Simulation summary

When Sn substituting for In in Y4InS2 (space group P21/m) (1 in 4) is calculated with PBEsol, the density of states within about 0.4 eV of the Fermi level is 0.630 states/eV per atom.

We ran HSE06 on Al substituting for Zn (9-fold site) in Pt2Zn3Ge2 (space group P63/mmc) (1 in 18) and found that its substitution energy is -0.7 eV.

We ran PBEsol on Cu₂AgSr (space group R3m) (remark: without LO-TO splitting) and found that its highest zone-center phonon is 208 cm-1.

We ran HSE06 on AgPdSrGe₂ (space group I4̄m2) and found that its density of states within about 0.4 eV of the Fermi level is 0.356 states/eV per atom.

When a neutral Ge-on-Ca antisite (Ge_Ca) in Ru₄Ca₃Ge₄ (space group I4̄3m) (44-atom host supercell) is calculated with r2SCAN, the mean outward shift of the defect site's first shell of neighbours is -0.115 Å and the largest shift of a host atom is 0.316 Å.

We ran HSE06 on Ba4AgIn (space group P4/mmm) and found that its density of states within about 0.4 eV of the Fermi level is 0.922 states/eV per atom.

We ran HSE06 on a Ni-for-Co substitution (Ni_Co) in CoCr₃Nb₂ (space group R3̄m) (sublattice concentration 1/4) and found that its density of states within about 0.4 eV of the Fermi level is 0.839 states/eV per atom.

When antifluorite dimagnesium carbide is calculated with PBEsol, the electron effective mass is 0.26 m_e.

We ran BLYP on Cu₂LiCsBr₄ (space group I222) and found that its volume is 34 Å³/atom.

When a neutral Ca-site vacancy (V_Ca) in calcium fluorosilicate (CaSiF₆) (space group R3̄) (relative to the pure elements, supercell of 32 atoms) is calculated with PBEsol, the formation energy is 14.3 eV.

When a (10-10) film of MgAl2B6 (about 14 Å thick ({11-20} on the underlying hexagonal axes), with In for the outermost Al) is calculated with r2SCAN, the work function is 4.1 eV.

When a neutral Zr self-interstitial (Zrᵢ) in CoZr₆As₂ (space group P31m) (27-atom host supercell) is calculated with r2SCAN, the density of states within about 0.4 eV of the Fermi level is 0.786 states/eV per atom.

We ran r2SCAN+D3(BJ) on Ca5MgTe4S2 (space group C2/m) (remark: doubtful) and found that its electron effective mass is 0.41 m_e.

We ran MACE-MPA-0 (machine-learned potential) on PtPd₃La₄P₂As₂O₄ (space group Fmm2) and found that its transverse speed of sound in a polycrystal is 2.088 km/s and its elastic Debye temperature is 265.8 K.

When NiRb₂Cl₅ (space group I4mm) is calculated with PBEsol, the electron effective mass is 1.58 m_e.

When Si substituting for Ga (site 6 of 6) in Ga6AlP2As5 (space group Cm) (1 in 12) is calculated with LDA (remark: doubtful: it includes the strain energy of another functional's geometry), the substitution energy is 1.3 eV.

We ran WC on the (11-20) surface of K4BeP2 (space group R-3m) (13.8 Å film) and found that its calculated smallest direct gap is 0.202 eV.

We ran HSE06 on an I-for-Se substitution (I_Se) in W₃Se₂Te₄ (space group P6̄m2) (sublattice concentration 1/8) (remark: doubtful: it includes the strain energy of another functional's geometry) and found that its substitution energy is 2.0 eV.

We ran HSE06 on a thin (101)-oriented layer of ZnW₄Ta₅ (parent-cubic {510} orientation, thickness of about 13 Å, with replacement of the outermost tantalum by niobium) and found that its calculated band gap is 0.0 eV.

We ran HSE06 on In₃MgSr (space group I4̄m2) and found that its density of states within about 0.2 eV of the Fermi level is 0.224 states/eV per atom.

When a S-for-I substitution (S_I) in H₆AlO₄I (space group C2/c) (sublattice concentration 1/4) is calculated with DD-r2SCANH (remark: doubtful), the calculated widest gap near the Fermi level is 4.511 eV.

When a neutral O self-interstitial (Oᵢ) in W₄BaO₁₂ (space group Im3̄m) (34-atom host supercell) is calculated with PBEsol, the density of states within about 0.4 eV of the Fermi level is 0.361 states/eV per atom.

We ran PET-OMat-S (machine-learned potential) on ordered V₃Te₀.₅Se₀.₅ (space group Pm3̄) and found that its transverse speed of sound in a polycrystal is 3.174 km/s and its elastic Debye temperature is 436.8 K.

When ordered InP₀.₂As₀.₈(100) (space group Imm2) (thickness t = 6.4 Å) is calculated with WC (remark: doubtful: it includes the strain energy of another functional's geometry), the surface energy is 0.6 J/m2.

We ran HSE06 on an Au-for-Si substitution (Au_Si) in wurtzite silicon carbide (sublattice concentration 1/36) (remark: doubtful: the moment doesn't fit the electron count, so bands are partly filled on this k-mesh) and found that its calculated widest gap near the Fermi level is 1.637 eV, its calculated gap between filled and empty levels is 0.000 eV, its net spin moment of the cell is 1.5 μB and its largest spin moment on one atom is 0.314 μB. Experiment gives undoped SiC (2H, P63mc) a band gap of 3.2 eV.

We ran r2SCAN on a neutral Al-site vacancy (V_Al) (site 2 of 3) in Al₅PtRh₄ (space group P4/mmm) (40-atom host supercell) and found that its mean outward shift of the defect site's first shell of neighbours is -0.033 Å and its largest shift of a host atom is 0.113 Å.

We ran EAM (force field) on PdCoTi₂(110) (space group P4/mmm) (thickness t = 9.9 Å) and found that its surface energy is 1.6 J/m2.

We ran HSE06 on Al₂Zn₃Ag₃(010) (space group C2/m) (thickness t = 4.6 Å) and found that its calculated band gap is 0.0 eV.

We ran PET-OMat-S (machine-learned potential) on Ni₄PdPt₂(112̄0) (space group R3m) (thickness t = 5.3 Å) and found that its surface energy is 2.0 J/m2.

When Mg substituting for Al in InGaAl2N4 (space group I-42m) (1 in 8) is calculated with PBEsol, the calculated widest gap near the Fermi level is 1.811 eV and the calculated gap between filled and empty levels is 0.000 eV.

When a Si-for-O substitution (Si_O) (4-fold site) in tetragonal STO (sublattice concentration 1/24) is calculated with LDA+U (remark: doubtful), the calculated widest gap near the Fermi level is 1.010 eV. In the lab, SrTiO3 (perovskite, I4/mcm) shows a band gap of 3.25 eV (single crystal, 8 K, time-gated photoluminescence).

When a neutral Ru-site vacancy (V_Ru) in ruthenium(III) iodide (RuI₃) (space group P3̄1m) (24-atom host supercell) is calculated with rVV10, the density of states within about 0.4 eV of the Fermi level is 1.106 states/eV per atom, the spin polarisation near the Fermi level is -8.94 %, the net spin moment of the cell is 2.182 μB and the largest spin moment on one atom is 0.301 μB.